Computed values

1. HfZrTiN3 (#156), (0001) in-plane biaxial strain of +3%, no out-of-plane cell relaxation: DFT (PBEsol) density of states within about 0.2 eV of the Fermi energy 0.364 states/eV per atom, strain energy 35.30 meV/atom, average of the two in-plane principal stresses (tension taken as positive) 16.68 GPa
2. A7 antimony: DFT (PBEsol) (remark: without LO-TO splitting) highest phonon wavenumber at q = 0 (without LO–TO splitting) 140 cm^-1; vs measured: highest zone-centre phonon = 150 cm⁻¹ (at room temperature, by Raman spectroscopy, on crystalline antimony of 99.999% purity)
3. BaSrZr2Te6 (P-6m2): SevenNet-0 (machine-learned potential) atomic volume 33.8 Å^3/atom
4. ordered Hf0.5Zr0.5O2 (#7), under biaxial strain of +0.8% in the (001) plane: PET-OMAD-S (machine-learned potential) strain energy 1.759 meV/atom, average of the two in-plane principal stresses (tension taken as positive) 3.295 GPa
5. ordered Sn0.5Ge0.5C7 (#44): PET-MAD-S 1.6 (machine-learned potential) atomic volume 7.7 Å^3/atom
6. ordered PbGe0.5Si0.5O4 (#47): DFT (PBE) ρ_calc 7.627 g/cm^3, average nearest-neighbor distance 1.921 Å, a 3.124 Å, cell length b 6.608 Å, c lattice constant 6.782 Å, Pb-site bond length averaged over the 6 nearest neighbours 2.175 Å
7. Ca3CdO4 (#123): SevenNet-l3i5 (machine-learned potential) lowest zone-center optical phonon frequency (negative if imaginary) 97.23 cm^-1
8. Sn2ZnO3 (P4/nmm): r2SCAN+D3(BJ) atomic volume 16.8 Å^3/atom
9. Sc5AlN6 (C2/m): DFT (PBEsol) heat of formation -1.92 eV per atom
10. ilmenite lithium niobate: DFT (PBEsol) ρ_calc 4.456 g/cm^3, average nearest-neighbor distance 1.936 Å, a 5.193 Å, c lattice constant 14.16 Å, minimum Nb–neighbor distance d_min 1.887 Å; vs measured: a = 5.212, c = 14.356 Å (diffraction); LiNbO3 (trigonal, R3c): density = 4.64 g/cm³ (X-ray density)
11. SnGeSi2O8 (Pmmm): DFT (PBEsol) average electron effective mass 0.30 m₀
12. ordered Mg0.5Hg0.25Zn0.25O (#99): DFT (PBEsol) lowest zone-center optical phonon frequency (negative if imaginary) 42.34 cm^-1
13. SrAlGeH (#156): GW (G₀W₀@LDA) calculated smallest direct gap 1.574 eV
14. CuTeMoO6, free-standing 2D crystal: r2SCAN meta-GGA CBM depth below vacuum 7.07 eV
15. MgZn2O3 (Cmc21), +1.5% biaxial strain in the (001) plane: PET-MAD-S 1.6 (machine-learned potential) atomic volume 12.0 Å^3/atom
16. AuAg3Sn4 (#12): MACE-MPA-0 (machine-learned potential) Voigt–Reuss–Hill shear modulus 8.50 GPa, Young's modulus (Voigt–Reuss–Hill average) 24.18 GPa